At the SevenNet-0 (machine-learned potential) level, the point defect Pb(Sn) in SnTi2Zn (P4/mmm) (1 in 8) shows a substitutional energy of 1.05 eV.
According to DFT (PBEsol), double perovskite Ca2FeMoO6 (010) (11.0 Å film) has a total magnetic moment per atom of 0.40 μB/atom.
At the PBEsol+D3 level, the point defect P(Ge)^{0} in Ca2GeP2 (Cmc2_1) (30-atom cell, from the pure elements) (remark: doubtful: it includes the strain energy of another functional's geometry) shows an E_f of 0.49 eV.
According to PBEsol+DMFT, Ge2NiSr (001) (Cmcm) (4.2 Å film) has a largest long-lived d-shell local moment in the paramagnetic state of 0.092 μ_B, a maximum short-time (τ = 0) d-shell moment of 0.986 μ_B and a mass enhancement m*/m of 1.144.
At the SevenNet-0 (machine-learned potential) level, CoFe3Ni3Pt (Cm) shows an atomic volume of 11.6 A^3/atom.
At the DFT (r2SCAN) level, Au8In (100) (C2/m) (12.9 Å film) shows a theoretical band gap of 0.00 eV.
At the DFT (LDA) level, Al2InNi3 (101) (P4/mmm) (11.1 Å film) (remark: doubtful: it includes the strain energy of another functional's geometry) shows a surface energy σ of 2.12 J/m².
Experimentally, Ce2MgSi2 (P4/mbm) has an ordered moment of 1.4 μB (for Ce, at 2 K, by neutron diffraction, on a single crystal). According to DFT (r2SCAN), Ce2MgSi2 (P4/mbm) has an electronic DOS in a window of about ±0.4 eV centered on the Fermi energy of 1.378 states/eV per atom, a spin polarisation in the vicinity of the Fermi level of 71.83 % and a maximum local spin moment of 0.818 μ_B.
According to BEEF-vdW, the (001) surface of HT-TiPtGe (Pnma) (15.0 Å film) has a theoretical band gap of 0.00 eV.
According to r2SCAN+rVV10, Pb substituting for In (next to 1 P and 3 S) in In5P3S3 (Pm) (1 in 15) has a total spin moment per cell of 0.900 μ_B and a maximum local spin moment of 0.175 μ_B.
According to MACE-MPA-0 (machine-learned potential), a neutral B-on-S antisite (site 2 of 4) in CaB2S4 (Cc) (42-atom cell, from the pure elements) has an E_f of 2.57 eV.
At the PET-OMAD-S (machine-learned potential) level, AgAlZr (P-62m) shows a wavenumber of the lowest-lying optical phonon at the Brillouin zone centre (negative if imaginary) of 101.1 cm⁻¹.
At the DFT (PBEsol) level, rhombohedral dysprosium oxyfluoride (0001) (6.3 Å film) shows a mean distance to the closest neighbouring atom of 2.286 Å, a slab thickness between the outermost nuclei of 4.560 Å and a shortest interatomic contact of 2.261 Å.
At the MACE-MPA-0 (machine-learned potential) level, the point defect As(S) in Ag2HgS2Se2Sn (C2) (1 in 8) shows a substitutional energy of 0.79 eV.
At the hybrid DFT (HSE06) level, P substituting for As in La4BiAs2 (P21/m) (1 in 8) shows a substitutional energy of -0.06 eV.
According to optB88-vdW, the (100) surface of HfTi2Al2 (P4/mbm) (7.4 Å film) (remark: doubtful: it includes the strain energy of another functional's geometry) has a surface energy σ of 2.06 J/m².
At the MACE-MPA-0 (machine-learned potential) level, AgAu2InSb (P3m1) (remark: doubtful: it relaxed to a cell whose proportions differ from the given one's by over 8%) shows a wavenumber of the lowest-lying optical phonon at the Brillouin zone centre (negative if imaginary) of 42.07 cm⁻¹.
At the DFT (LDA) level, a thin (110)-oriented layer of Fe2RhTi (about 8 Å thick, with Mn for the outermost Fe) shows a total magnetic moment per atom of 1.24 μB/atom.
At the DFT (r2SCAN) level, tantalum diselenide (C2/m) (remark: doubtful: it includes the strain energy of another functional's geometry) shows an enthalpy of formation of -0.91 eV atom⁻¹.
According to DFT (r2SCAN), AlCuTi (Amm2) has a cell length a of 8.068 Å, a lattice parameter b of 5.055 Å and a cell parameter along the c axis of 8.534 Å.
At the hybrid DFT (HSE06) level, dicobalt nitride (P-31m) shows a theoretical band gap of 0.00 eV.
According to hybrid DFT (HSE06), the (100) surface of Hf3CoGe2 (Pnma) (10.5 Å film) has an electronic DOS in a window of about ±0.2 eV centered on the Fermi energy of 0.494 states/eV per atom.
Measurements on undoped InGaZnO4 (phase not stated) find a band gap of 3.4 eV. According to PBE0, the point defect Nb(Zn) in IGZO (R3m) (1 in 4) (remark: doubtful: the moment doesn't fit the electron count, so bands are partly filled on this k-mesh) has a theoretical largest energy gap near the Fermi level of 2.651 eV, a theoretical occupied-unoccupied gap of 0.000 eV, a total spin moment per cell of 2.25 μ_B and a maximum local spin moment of 1.515 μ_B.
According to hybrid DFT (HSE06), the point defect Ta(V) (9-fold site) in O7SrV3 (Pmmn) (1 in 12) (remark: doubtful: it includes the strain energy of another functional's geometry) has a substitutional energy of 0.91 eV.
According to DFT (r2SCAN), MoPd2 (100) (Cmcm) (16.4 Å film) has a surface energy σ of 2.34 J/m².
According to MS0, In3ScZr2 (100) (Cmmm) (6.6 Å film) has a vacuum work function of 3.82 eV.
At the DFT (r2SCAN) level, Au5Cu (110) (P4/mmm) (4.0 Å film) shows a vacuum work function of 5.28 eV.
According to vdW-DF3-opt1, a two-dimensional structure of Mo3S3SeTe2 (Cm) (1 layer) has a theoretical band gap of 1.41 eV.
According to DFT (PBEsol), Cu2V (P6/mmm) has an enthalpy of formation of 0.06 eV atom⁻¹.
At the DFT (PBEsol) level, C2CrNb2W (P4mm) shows an enthalpy of formation of -0.42 eV atom⁻¹.
At the hybrid DFT (HSE06) level, the point defect Br(Cl) in a sheet of CdClI (1 in 12) shows an electron affinity (EA) of 3.24 eV.
According to hybrid DFT (HSE06), Al4Fe5W (110) (P4/mmm) (8.1 Å film) has a total magnetic moment per atom of 1.23 μB/atom.